DFT results

Compound	Space group	Case	Functional	Remark	Result	expt.
PtOs3SrSb12	R-3	temperature: 300	Boltzmann equation in PBEsol	-	mean κ_L at room temperature (BTE, PBEsol) 4.60 W m-1 K-1; lowest directional κ_L at room temperature from the PBEsol phonon Boltzmann transport equation 4.39 W m-1 K-1; ratio of κ_ph in the most conductive direction to that in the least conductive (300 K, Boltzmann equation, PBEsol) 1.14; mean frequency-normalised phonon broadening at room temperature from Boltzmann transport with the PBEsol functional 0.67 %; κ_C/(κ_P + κ_C) at room temperature (PBEsol phonon BTE) 3.45 %	-
Sn2Ag3Si3P6 (321)	I-43m	-	r²SCAN	may be polar	surface formation energy 0.93 J/m²	-
In3O2	P-3m1	-	r²SCAN	-	heat of formation -1.19 eV per atom	-
SbOCl2	Fddd	-	r²SCAN	-	electronic part of the relative permittivity at the r²SCAN level 5.41	-
TaTiO3N (21-1)	P21/c	-	r²SCAN	-	ionization potential (IP) 6.76 eV	-
Mg11Ba2Tl2Sb2F34	P-1	temperature: 300	Boltzmann equation in PBEsol	-	mean κ_L at room temperature (BTE, PBEsol) 1.14 W m-1 K-1; lowest directional κ_L at room temperature from the PBEsol phonon Boltzmann transport equation 1.01 W m-1 K-1; ratio of κ_ph in the most conductive direction to that in the least conductive (300 K, Boltzmann equation, PBEsol) 1.24; mean frequency-normalised phonon broadening at room temperature from Boltzmann transport with the PBEsol functional 5.27 %; κ_C/(κ_P + κ_C) at room temperature (PBEsol phonon BTE) 64.24 %	-
bismuth magnesium titanate	P21/c	-	HSE06	-	total magnetic moment per atom 0.00 μ_B/atom	-
Al2BeSiO6	P42/nmc	temperature: 300	r²SCAN	-	r2SCAN BTE lattice thermal conductivity along c at room temperature 25.24 W m-1 K-1	-
NaC6	P2/m	spin-orbit: if heavy	linear response in r²SCAN	-	dimensionless e-ph coupling constant 1.01	-
Zr2BeAl3	P63/mmc	-	r²SCAN	-	D_calc 4.55 g/cm^3; signed distance to the hull of all other phases (positive above) 34 meV/atom; cohesive energy per atom 4.82 eV per atom; N(E_F) 0.46 per eV per atom	-
beryllium hydride	P42/mnm	temperature: 300, bands: hse06, carriers: electrons, doping: 19	strained cells' levels (r²SCAN, without spin-orbit coupling)	-	electron deformation potential 5.2 eV	-
CuCO2BF4 (110)	C2	-	r²SCAN+U+rVV10	-	surface formation energy 0.06 J/m²	-
KNaAl2Sb8	Pmn21	(013) surface	r²SCAN+rVV10	may be polar	surface formation energy 0.60 J/m²	-
bismuth orthoborate	R-3c	-	HSE06	-	theoretical smallest direct gap 4.45 eV	-
HfTiO4	P212121	-	r²SCAN	-	bulk modulus K 197 GPa	HfTiO4 (columbite-type (alpha-PbO2), disordered cations, Pbcn): bulk modulus 147 GPa (ceramic, 300 K, high-pressure x-ray diffraction)
zinc-blende gallium arsenide (331)	F-43m	-	r²SCAN	may be polar	surface formation energy 0.98 J/m²	GaAs (F-43m): surface energy 0.87 J/m² ((110) face, fracture energy, fracture experiments)